## Pb2FeVO6 (space group I4mm)
r2SCAN+U results
volume: 13.2 Å³/atom

## SrCu2O2 (space group I41/amd)
DFT (r2SCAN) results
volume: 14.6 Å³/atom

## K2TlAs5S9 (space group P1)
r2SCAN+rVV10 results
volume: 26.6 Å³/atom

## Li2SrSiS4 (space group I-42m)
DFT (r2SCAN) results
volume: 20.5 Å³/atom

## Ca2PdIn (space group Fm-3m)
DFT (PBE) results
volume: 25.4 Å³/atom

## TcF7 (space group Aea2)
r2SCAN+rVV10 results
volume: 13.1 Å³/atom

## KPb2 (space group P63/mmc)
DFT (r2SCAN) results
volume: 35.2 Å³/atom
observed: volume 34.44 Å³/atom (diffraction)

## LiCu3Be(BF4)F8 (space group P1)
r2SCAN+rVV10 results
volume: 10.8 Å³/atom